DFT results

Formula & Symmetry & System & experiment & Method & Remark & Result \\
\hline
tetragonal LaAgSi & I41md & ε_biax = +2.4% in the (001) plane, all other strains zero & - & HSE & - & density of electronic states g(E) within roughly 0.2 eV on either side of the Fermi level 0.554 states/eV per atom; total energy per atom referenced to zero strain 14.46 meV atom⁻¹; average in-plane stress (σxx + σyy)/2 (tensile > 0) 3.778 GPa \\
Cs2NaZnF6 & Fm-3m & at 8 GPa & - & HSEsol & doubtful: the average over energy may be far from the value at the Fermi level itself, and can even change the other way & density of electronic states g(E) within roughly 0.2 eV on either side of the Fermi level 0.800 states/eV per atom \\
tetragonal TiTa7 & P4/mmm & - & - & r²SCAN & - & density of electronic states g(E) within roughly 0.2 eV on either side of the Fermi level 1.443 states/eV per atom \\
tetragonal iron(II) oxide (FeO) & P42/mmc & in the CuO lattice & FeO (Fm-3m): ordered moment 4.03 μB (for Fe, for the composition Fe₀.₉₉O, at 8 K, by neutron diffraction, on a powder) & r²SCAN & - & density of electronic states g(E) within roughly 0.2 eV on either side of the Fermi level 0.394 states/eV per atom; avg. Fermi velocity vF 2.383 10⁵ m/s; spin polarization around the Fermi energy -81.56 %; largest local spin magnetic moment μ_spin 3.526 μ_B \\
cubic MgAu2Sn & Fm-3m & - & - & HSE & - & density of electronic states g(E) within roughly 0.2 eV on either side of the Fermi level 0.299 states/eV per atom; avg. Fermi velocity vF 10.98 10⁵ m/s; elastic modulus C11 79.93 GPa; elastic modulus C12 86.55 GPa; elastic modulus C44 7.72 GPa \\
AgCu2AsTe4 & I-42m & +1.6% biaxial strain in the (001) plane, other dimensions held & - & GGA-PBEsol & - & density of electronic states g(E) within roughly 0.2 eV on either side of the Fermi level 0.344 states/eV per atom; total energy per atom referenced to zero strain 5.240 meV atom⁻¹; average in-plane stress (σxx + σyy)/2 (tensile > 0) 1.827 GPa \\
A15 Nb3Os & Pm-3n & - & - & LDA & - & density of electronic states g(E) within roughly 0.2 eV on either side of the Fermi level 0.666 states/eV per atom \\
tetragonal ordered CdS0.5Se0.25Te0.25 & P4mm & - & - & GGA-PBEsol & - & density of electronic states g(E) within roughly 0.2 eV on either side of the Fermi level 0.134 states/eV per atom \\
monoclinic PdAu4Sn & C2/m & biaxial ε∥ = +2.25%, (010) plane & - & optB86b-vdW & - & density of electronic states g(E) within roughly 0.2 eV on either side of the Fermi level 0.355 states/eV per atom \\
monoclinic CoAgInSe3 & Cm & - & - & GGA-PBEsol & not the ground state & density of electronic states g(E) within roughly 0.2 eV on either side of the Fermi level 0.476 states/eV per atom; spin polarization around the Fermi energy -12.91 %; largest local spin magnetic moment μ_spin 1.735 μ_B \\
rhombohedral YLiAu4 & R3m & - & - & HSE & - & density of electronic states g(E) within roughly 0.2 eV on either side of the Fermi level 0.448 states/eV per atom \\
hexagonal LaPtGe & P63/mmc & - & - & GGA-PBEsol & - & density of electronic states g(E) within roughly 0.2 eV on either side of the Fermi level 0.961 states/eV per atom; free-carrier plasma energy averaged over all directions 4.247 eV; unscreened plasma energy in the basal plane 4.414 eV; c-axis unscreened plasma energy 3.893 eV; mean ρ0 × λ over crystal directions 11.49 10⁻¹⁶ Ω m²; basal-plane ρλ 12.18 10⁻¹⁶ Ω m² \\
tetragonal TiRhAg2 & I4/mmm & - & - & r2SCAN+rVV10 & - & density of electronic states g(E) within roughly 0.2 eV on either side of the Fermi level 0.409 states/eV per atom; avg. Fermi velocity vF 4.121 10⁵ m/s \\
trigonal TiZrTaSe6 & P3m1 & biaxial ε∥ = +0.75%, (0001) plane & - & LDA & - & density of electronic states g(E) within roughly 0.2 eV on either side of the Fermi level 0.424 states/eV per atom; total energy per atom referenced to zero strain 1.042 meV atom⁻¹; average in-plane stress (σxx + σyy)/2 (tensile > 0) 1.113 GPa \\
hexagonal Ti2InC & P63/mmc & biaxial ε∥ = +3.6%, (10-10) plane & - & r²SCAN & - & density of electronic states g(E) within roughly 0.2 eV on either side of the Fermi level 0.314 states/eV per atom; total energy per atom referenced to zero strain 34.77 meV atom⁻¹; average in-plane stress (σxx + σyy)/2 (tensile > 0) 9.595 GPa \\
tetragonal PdCuAsO & P4/nmm & - & - & LDA & - & density of electronic states g(E) within roughly 0.2 eV on either side of the Fermi level 0.502 states/eV per atom \\
tetragonal Sc3Cu2Zn & P4/mmm & - & - & r2SCAN+SOC & - & density of electronic states g(E) within roughly 0.2 eV on either side of the Fermi level 0.628 states/eV per atom \\
Ru7Pt & Fmm2 & - & - & GGA-PBEsol & - & density of electronic states g(E) within roughly 0.2 eV on either side of the Fermi level 0.853 states/eV per atom; Hill shear modulus 190.6 GPa; Hill-averaged Young's modulus 482.2 GPa; Poisson's ratio (Voigt–Reuss–Hill average) 0.265; isotropic aggregate VP 6.556 km s⁻¹; vt (polycrystal) 3.707 km s⁻¹ \\
rhombohedral CuAl4Si & R-3m & - & - & SCAN & - & density of electronic states g(E) within roughly 0.2 eV on either side of the Fermi level 0.289 states/eV per atom \\
WMo5Pt2 & P-4m2 & - & - & BEEF-vdW & doubtful & density of electronic states g(E) within roughly 0.2 eV on either side of the Fermi level 1.070 states/eV per atom \\
Ta4WRu3 & P4/mmm & - & - & r2SCAN+rVV10 & - & density of electronic states g(E) within roughly 0.2 eV on either side of the Fermi level 0.870 states/eV per atom \\
cubic ZrFe4Au & F-43m & - & - & HSE & - & density of electronic states g(E) within roughly 0.2 eV on either side of the Fermi level 0.526 states/eV per atom; spin polarization around the Fermi energy -7.49 %; largest local spin magnetic moment μ_spin 3.009 μ_B \\
trigonal nickel disulfide (NiS2) & P-3m1 & - & - & HSE12s & - & density of electronic states g(E) within roughly 0.2 eV on either side of the Fermi level 0.299 states/eV per atom; avg. Fermi velocity vF 3.590 10⁵ m/s \\
tetragonal ScRhPt2 & P4/mmm & in the ScRhAu2 lattice & - & TPSS & - & density of electronic states g(E) within roughly 0.2 eV on either side of the Fermi level 0.944 states/eV per atom; avg. Fermi velocity vF 3.880 10⁵ m/s \\
TaCu3 & P63/mmc & - & - & LDA & - & density of electronic states g(E) within roughly 0.2 eV on either side of the Fermi level 0.795 states/eV per atom \\
tetragonal AgB & I4/mmm & - & - & LDA (VWN) & - & density of electronic states g(E) within roughly 0.2 eV on either side of the Fermi level 0.277 states/eV per atom; avg. Fermi velocity vF 8.379 10⁵ m/s \\
tetragonal YAu4CuGa2 & P4/mmm & - & - & AM05 & - & density of electronic states g(E) within roughly 0.2 eV on either side of the Fermi level 0.383 states/eV per atom \\
τ-manganese aluminum & P4/mmm & - & MnAl (τ, P4/mmm): ordered moment 1.94 μB (for Mn) & rSCAN & - & density of electronic states g(E) within roughly 0.2 eV on either side of the Fermi level 0.507 states/eV per atom; avg. Fermi velocity vF 5.305 10⁵ m/s; spin polarization around the Fermi energy -45.01 %; largest local spin magnetic moment μ_spin 2.713 μ_B \\
hexagonal SrZn2 & P6/mmm & - & - & GGA-PBEsol & - & density of electronic states g(E) within roughly 0.2 eV on either side of the Fermi level 0.720 states/eV per atom; avg. Fermi velocity vF 5.790 10⁵ m/s; free-carrier plasma energy averaged over all directions 5.916 eV; unscreened plasma energy in the basal plane 6.215 eV; c-axis unscreened plasma energy 5.269 eV; mean ρ0 × λ over crystal directions 10.28 10⁻¹⁶ Ω m² \\
orthorhombic NbZr2TiN4 & Pmm2 & in the HfZr2TiN4 lattice & - & vdW-DF2 & - & density of electronic states g(E) within roughly 0.2 eV on either side of the Fermi level 0.396 states/eV per atom \\
tetragonal RhNi3Zn4 & P4/mmm & - & - & PBEsol+SOC & - & density of electronic states g(E) within roughly 0.2 eV on either side of the Fermi level 0.317 states/eV per atom \\
Pd & Fm-3m & -1.6% biaxial strain in the (110) plane & unstrained Pd (Fm-3m): plasma energy 6.5 eV (crystalline, Drude fit) & GGA-PBEsol & - & density of electronic states g(E) within roughly 0.2 eV on either side of the Fermi level 2.129 states/eV per atom; avg. Fermi velocity vF 3.084 10⁵ m/s; free-carrier plasma energy averaged over all directions 7.643 eV; mean ρ0 × λ over crystal directions 4.025 10⁻¹⁶ Ω m²; total energy per atom referenced to zero strain 5.627 meV atom⁻¹; average in-plane stress (σxx + σyy)/2 (tensile > 0) -4.097 GPa \\